Simulation summary

| Compound | Symmetry | System | Theory | Remark | Result | measured |
|---|---|---|---|---|---|---|
| tetragonal Lu2RuAgC | #123 | - | PBEsol+DMFT | - | largest lasting magnetic moment of any d shell in the paramagnetic regime 0.098 Bohr magnetons; highest instantaneous on-site magnetic moment of the d electrons 1.515 Bohr magnetons; QP mass enhancement 1.052 | - |
| orthorhombic Hf2MoTiN2 | #38 | - | DFT-PBEsol | - | heat of formation -1.17 eV atom⁻¹ | - |
| rhombohedral ordered Ga0.8Al0.2P0.4As0.6 | #160 | -1.5% (0001) biaxial strain | SevenNet-l3i5 (machine-learned potential) | without LO-TO splitting | highest-frequency Γ mode without LO–TO splitting 401 cm^-1 | - |
| monoclinic ordered SnS0.25Se0.5Te0.25 | #12 | in the Pb4SSe2Te lattice | DFT-r2SCAN | - | lowest zone-centre optic mode frequency (negative when imaginary) -108.2 cm^-1 | - |
| LaCuSnS3 | P21/m | +2% biaxial strain in the (001) plane, other dimensions held | r2SCANh | - | computed E_gap 2.04 eV | - |
| orthorhombic LaYS3 | #63 | - | DFT-r2SCAN | - | static relative permittivity 18.3 | - |
| Ru4S3OCl4 | P3m1 | - | DFT-HSE06 | doubtful | maximum local spin moment 0.821 Bohr magnetons | - |
| monoclinic YAgS2 | #10 | - | DFT-r2SCAN | - | average volume per atom 23.4 Å^3/atom | - |
| In7NP6 | I-4m2 | - | DFT-PBEsol | - | Hill shear modulus 33.05 GPa; Young's modulus E in the Hill approximation 86.10 GPa; elastic modulus C11 126.3 GPa; elastic modulus C12 36.48 GPa; elastic modulus C13 58.21 GPa | - |
| monoclinic InAl2P2Sb | #8 | uniaxial [100] strain of +1.2% | DFT-PBEsol | - | average volume per atom 24.8 Å^3/atom | - |
| LaAsO3 | R3m | - | DFT-HSE06 | doubtful: it includes the strain energy of another functional's geometry | heat of formation -2.45 eV atom⁻¹ | - |
| monoclinic ordered Sr0.5Ca0.5Bi2O4 | #8 | +2.4% (100) biaxial strain | r2SCAN+D3(BJ) | - | energy relative to the unstrained structure 5.819 meV/atom; ⟨σ∥⟩ (tension positive) 2.182 GPa | - |
| rhombohedral ordered CGe0.5Si3.5 | #160 | - | HISS | - | computed E_gap 0.00 eV | - |
| cubic Fe3S4 | #227 | - | HSE12 | doubtful | maximum local spin moment 3.410 Bohr magnetons | - |
| 3C-SiC | - | +1.5% (110) biaxial strain | HSEsol | - | computed E_gap 2.05 eV | unstrained SiC (3C, F-43m): band gap 2.36 eV (approximate) |
| trigonal RbAg3Se2 | #164 | - | PET-MAD-S 1.6 (machine-learned potential) | - | average volume per atom 30.9 Å^3/atom | RbAg3Se2 (C2/m): volume 24.75 Å³/atom (diffraction) |